{"compound": "Nb5Si3 (pentaniobium trisilicide)", "space_group": "I4/mcm", "lab value": "volume 16.03 Å³/atom (diffraction)", "method": "DFT-r2SCAN", "volume [Å³/atom]": 16.0}
{"compound": "FeMn2Nb2Si", "space_group": "Cmcm", "method": "DFT-r2SCAN", "volume [Å³/atom]": 13.6}
{"compound": "Zr5Te4", "space_group": "I4/m", "lab value": "volume 24.74 Å³/atom (293 K, diffraction)", "method": "r²SCAN+rVV10", "volume [Å³/atom]": 25.1}
{"compound": "Co3ZrMgCaNaSi3", "space_group": "P4/nmm", "method": "r²SCAN+rVV10", "volume [Å³/atom]": 17.9}
{"compound": "Zr2Te2I", "space_group": "P-3m1", "method": "r²SCAN+D4", "volume [Å³/atom]": 28.3}
{"compound": "Zn3N2 (zinc nitride)", "space_group": "P-3m1", "method": "DFT-r2SCAN", "volume [Å³/atom]": 12.9}
{"compound": "HfCo2Ge", "space_group": "P63/mmc", "method": "DFT-r2SCAN", "volume [Å³/atom]": 14.2}
{"compound": "Zn3BiO3F5", "space_group": "Pmn21", "method": "r²SCAN+rVV10", "volume [Å³/atom]": 11.9}
{"compound": "Lu2Ca2LiNaSi2O8F4", "space_group": "Fdd2", "method": "PBE0", "volume [Å³/atom]": 12.5}
{"compound": "Na2KAs", "space_group": "Fm-3m", "method": "DFT-HSE06", "volume [Å³/atom]": 24.9}
{"compound": "Nb3AgBa2O10", "space_group": "I-4m2", "method": "DFT-r2SCAN", "volume [Å³/atom]": 14.9}
{"compound": "Cu2LuDyO4", "space_group": "P2/m", "method": "optB86b-vdW", "volume [Å³/atom]": 15.0}
{"compound": "CsSe3S3", "space_group": "P-1", "method": "r²SCAN+rVV10", "volume [Å³/atom]": 30.6}
{"compound": "Zr4YN6", "space_group": "Cmcm", "method": "DFT-r2SCAN", "volume [Å³/atom]": 12.8}
{"compound": "Ir4Sr5As4Br2F4", "space_group": "I4/mmm", "method": "DFT-r2SCAN", "volume [Å³/atom]": 19.9}
{"compound": "RbSiF5", "space_group": "P212121", "method": "r²SCAN+rVV10", "volume [Å³/atom]": 14.0}
{"compound": "WMo3Te8", "space_group": "P63/mmc", "method": "r²SCAN+rVV10", "volume [Å³/atom]": 25.7}
{"compound": "SnCs2TeSe2", "space_group": "C2/m", "method": "r²SCAN+rVV10", "volume [Å³/atom]": 42.6}
{"compound": "SrAgAsS3", "space_group": "P213", "method": "DFT-r2SCAN", "volume [Å³/atom]": 28.6}
{"compound": "Ti2Lu2O5Se2", "space_group": "Cmmm", "method": "DFT-r2SCAN", "volume [Å³/atom]": 17.1}
{"compound": "AuCuHf", "space_group": "P4/nmm", "method": "DFT-r2SCAN", "volume [Å³/atom]": 16.8}
{"compound": "Ga2Ni3GeSi3", "space_group": "Pmmn", "method": "DFT-r2SCAN", "volume [Å³/atom]": 13.8}
{"compound": "K2NiC4N4", "space_group": "P21/c", "method": "DFT-r2SCAN", "volume [Å³/atom]": 19.4}
{"compound": "GaLuS2", "space_group": "R-3m", "method": "HSE06+D3", "volume [Å³/atom]": 22.8}